DFT results

According to revPBE, Sn3GeSi2N8 [Pm] (-2.25% biaxial strain in the (001) plane, other dimensions held) has a theoretical band gap of 1.28 eV.
According to DFT-PBEsol, Tl2OsBr6 [Fm-3m] (on the lattice of K2OsBr6) has a lowest optical phonon frequency at Γ (imaginary shown as negative) of -28.65 cm^-1.
At the PET-MAD-S 1.6 (machine-learned potential) level, Ta3NbO10 [Pmm2] (+1.5% biaxial strain in the (001) plane, other dimensions held) shows a strain energy of 7.505 meV per atom and an average in-plane stress (tensile positive) of 6.275 GPa.
According to CHGNet 0.3.0 (machine-learned potential), LaLuSc2O6 [P-3m1] (-0.5% biaxial strain in the (0001) plane) has a strain energy of 0.529 meV per atom and an average in-plane stress (tensile positive) of -1.145 GPa.
According to DFT (LDA), BaMoS4 [I41/a] (remark: doubtful: it includes the strain energy of another functional's geometry) has a formation enthalpy of -1.08 eV per atom.
As measured, unstrained AlRu (Pm-3m) has a band gap of 0 eV (metallic, no gap). According to DFT-PBEsol, CsCl-type AlRu (-1% uniaxial strain along [111]) has a theoretical band gap of 0.00 eV.
According to GFN1-xTB (tight binding), WMo3S3Se5 [Pm] (remark: doubtful: it relaxed to a cell whose proportions differ from the given one's by over 8%) has an average volume per atom of 18.8 Å^3/atom.
At the HSE06@PBE level, Sn2GeSiO8 [P2/m] shows a theoretical band gap of 2.94 eV.
According to DFT-PBEsol, Ta4Co6RhCu [Cm] (at 1.5 GPa) has a length of lattice vector a of 8.353 Å, a unit cell dimension b of 4.752 Å, a unit-cell parameter c of 7.649 Å, a theoretical density of 13.60 g/cc, an average nearest-neighbor distance ⟨d_NN⟩ of 2.464 Å and a shortest Ta–X distance (X in the first shell) of 2.662 Å.
At the DFT-r2SCAN level, KAl4O6I [P6/mmm] shows an average volume per atom of 20.5 Å^3/atom.
At the MACE-MPA-0 (machine-learned potential) level, YInGa2O6 [R3] shows an average volume per atom of 12.0 Å^3/atom.
According to rVV10, Ge2SbGaTe5 [P3m1] (P3m1 order with 30% unlike pairs) has a theoretical density of 5.920 g/cc, an average nearest-neighbor distance ⟨d_NN⟩ of 2.935 Å, a length of lattice vector a of 4.254 Å and a unit-cell parameter c of 34.89 Å.
At the PET-MAD-S 1.6+D3(BJ) (machine-learned potential) level, Mo2S3Se [P-6m2] (P-6m2 order with 20% unlike pairs) shows an energy per atom referenced to the P3m1 atomic arrangement of -0.264 meV per atom.
According to GFN1-xTB (tight binding), TiN (+1% uniaxial strain along [111]) has a strain energy of 0.952 meV per atom and a uniaxial stress σ (positive in tension) of 2.629 GPa.
At the DFT-PBE level, NbMoO5 [Amm2] (at 4 GPa) shows an average volume per atom of 13.5 Å^3/atom.
According to SevenNet-0 (machine-learned potential), Sb2Ti2O7 [Fd-3m] has a lowest optical phonon frequency at Γ (imaginary shown as negative) of -228.1 cm^-1.